First-principles data

Compound, Space group, System, experimental value, Theory, Result
Ti2Al3, R-3m, on the lattice of Co2Al3, -, GGA-PBEsol, mean nearest-neighbor separation 2.527 Å; average of the 12 shortest interatomic distances from the Ti site 2.629 Å
WS2, -, "sheet, on the lattice of WSe2", -, LAK, electron affinity (EA) 4.74 eV
V₂Ta Laves phase, Fd3̄m, +0.8% uniaxial strain along [111], unstrained V2Ta (Fd-3m): a = 7.16 Å (diffraction), GGA-PBEsol, unit-cell edge length a 7.055 Å; theoretical density 10.70 g/cm3; mean nearest-neighbor separation 2.631 Å; shortest Ta–neighbor distance in the first coordination shell 2.915 Å; distance from Ta to its farthest first-shell neighbor 3.076 Å; average Poisson strain -0.337 %
MgCs₂H₂F₂, I4/mmm, -3% uniaxial strain along [001], -, DFT-LDA, average volume per atom 17.3 Å^3/atom
NbTaNa₂O₆, R3̄, -2% uniaxial strain along [0001], -, DFT-LDA, average volume per atom 11.4 Å^3/atom
diamond cubic Si, Fd3̄m, -, bulk modulus 97.8 GPa, DFT-LDA, bulk modulus 97 GPa
Si₂GeSn, P4̄m2, +0.75% biaxial strain in the (001) plane, -, DFT-LDA, elastic strain energy 0.990 meV/atom; mean biaxial stress (tension positive) 0.900 GPa
δ′-NbN, -, +1.6% uniaxial strain along [0001], unstrained NbN (P63/mmc): volume 10.55 Å³/atom (diffraction), GGA-PBEsol, average volume per atom 10.5 Å^3/atom
VNbTaN₃, P3m1, at 6 GPa, -, revPBE, density of states N(E) averaged over approximately EF ± 0.4 eV 0.293 states/eV per atom
AlFe₃H, Pm3̄m, "-2.4% uniaxial strain along [110], other dimensions held", -, GGA-PBEsol, mean nearest-neighbor separation 1.943 Å; shortest Al–neighbor distance in the first coordination shell 2.508 Å; distance from Al to its farthest first-shell neighbor 2.570 Å
kappa-phase W₄Hf₉S, -, "+2% biaxial strain in the (0001) plane, other dimensions held", -, MACE-MPA-0 (machine-learned potential), elastic strain energy 15.59 meV/atom; mean biaxial stress (tension positive) 5.980 GPa
GeZn₃O₄, P4/mmm, -, -, MACE-MPA-0 (machine-learned potential), average volume per atom 11.2 Å^3/atom
MgCdZn2S4, P3m1, -1.5% uniaxial strain along [11-20], -, GGA-PBE, directionally averaged hole effective mass (harmonic mean) 0.536 m₀; elastic strain energy 1.161 meV/atom; stress along the uniaxial loading direction (positive for tension) -1.009 GPa
BaB₂ZrO₆, R3̄, +2% biaxial strain in the (0001) plane, -, GGA-PBEsol, unit-cell edge length a 5.273 Å; lattice constant c 16.34 Å; theoretical density 4.381 g/cm3; mean nearest-neighbor separation 1.598 Å; shortest O–neighbor distance in the first coordination shell 1.382 Å; distance from O to its farthest first-shell neighbor 1.382 Å
Mo₄SSeTe₆, Pm, -, -, rev-vdW-DF2, calculated smallest direct gap 0.819 eV
Ta₂Si₃C₅, I4̄m2, +0.8% biaxial strain in the (001) plane, -, GGA-PBEsol, unit-cell edge length a 3.212 Å; lattice constant c 23.18 Å; theoretical density 7.032 g/cm3; mean nearest-neighbor separation 1.950 Å; shortest Ta–neighbor distance in the first coordination shell 2.064 Å; distance from Ta to its farthest first-shell neighbor 2.077 Å
VTaN₂, Pmm2, -2% uniaxial strain along [100], -, revPBE, density of states N(E) averaged over approximately EF ± 0.2 eV 0.107 states/eV per atom; elastic strain energy 10.07 meV/atom; stress along the uniaxial loading direction (positive for tension) -16.13 GPa
zinc-blende GaAs, F-43m, -, formation enthalpy -71 kJ/mol (298 K), LAK, ΔHf -0.49 eV per atom
CuY₂KS₄, Cmcm, -0.5% biaxial strain in the (001) plane, -, GGA-PBEsol, distance from K to its farthest first-shell neighbor 3.171 Å; out-of-plane strain normal to (001) 0.318 %
Nb, Im3̄m, +1% biaxial strain in the (001) plane, -, GGA-PBE, density of states N(E) averaged over approximately EF ± 0.2 eV 1.569 states/eV per atom; average vF 5.396 10⁵ m/s; elastic strain energy 2.376 meV/atom; mean biaxial stress (tension positive) 2.192 GPa
MoVNbO₈, Cm, -, -, GGA-PBEsol, calculated bandgap energy 1.02 eV
SnCdSTe, P4/mmm, -, -, r2SCAN meta-GGA, density of states N(E) averaged over approximately EF ± 0.2 eV 0.149 states/eV per atom
zinc-blende ZnS, F4̄3m, +3% shear strain between [110] and [001], -, GGA-PBEsol, mean nearest-neighbor separation 2.312 Å; shortest Zn–neighbor distance in the first coordination shell 2.312 Å; distance from Zn to its farthest first-shell neighbor 2.330 Å
TiCo, Pm3̄m, on the lattice of CoFe, -, WC, density of states N(E) averaged over approximately EF ± 0.2 eV 1.187 states/eV per atom; largest atomic spin magnetic moment 0.000 μ_B